Computed values

S4 Sb3 (space group C2/m) by rev-vdW-DF2 -> E$_{form}$ -0.27 eV atom⁻¹
Al4 Ga2 N3 P3 (space group Cm) by PET-OMAD-S (machine-learned potential) -> Debye temperature derived from elastic moduli 560.5 K
Cu1 In2 Li1 S2 Se2 (space group C2) by PET-OMAD-S+D3(BJ) (machine-learned potential) -> E$_{form}$ -0.67 eV atom⁻¹
intermetallic Fe$_6$TlSn (space group P4/mmm) by PBEsol -> mass per unit volume 10.30 g/cm3, nearest-neighbor distance averaged over all atoms 2.574 Å, cell length a 4.155 Å, c-axis lattice parameter 6.144 Å, average Tl-site bond length (8 nearest neighbors) 2.605 Å
intermetallic Mo$_3$Fe (space group Pm$\bar{3}$n), keeping the V$_3$Fe lattice by HSE06 (remark: doubtful) -> DOS near E$_F$ (about ±0.2 eV) 0.458 states/eV per atom
hafnium telluride Hf$_3$Te$_2$ (space group I4/mmm), uniaxial strain ∥ [100]: +1.5% by optB88-vdW -> DOS near E$_F$ (about ±0.2 eV) 0.466 states/eV per atom
orthorhombic Bi$_2$Se$_3$, ε$_{biax}$ = -1.5% in the (001) plane by PBEsol -> electron band mass 0.22 m_e [measured: unstrained Bi2Se3 (R-3m): electron mass 0.155 m_e]
intermetallic Ag$_7$Ga (space group Fmmm) by r2SCAN -> mass per unit volume 10.02 g/cm3, nearest-neighbor distance averaged over all atoms 2.856 Å, cell length a 5.794 Å, unit-cell edge length b 8.175 Å, c-axis lattice parameter 11.54 Å, average Ga-site bond length (12 nearest neighbors) 2.879 Å
As3 Ca3 Mg6 P1 Sb2 (space group P31m) by evGW0@r2SCAN -> calculated E$_{gap}$ 2.18 eV
yttrium aluminum indium nitride Y$_2$Al$_3$InN$_6$ (space group P1) by HSE06 -> calculated min. direct gap 3.480 eV, median energy of optical excitations 7.373 eV
L12 Cu$_3$Au (space group Pm$\bar{3}$m) by optB86b-vdW -> B$_0$ 154 GPa [measured: bulk modulus 152 GPa]
tin fluoride SnF$_4$ (space group C2/c) by LDA -> m$_h$* (harmonic average over directions) 1.334 m_e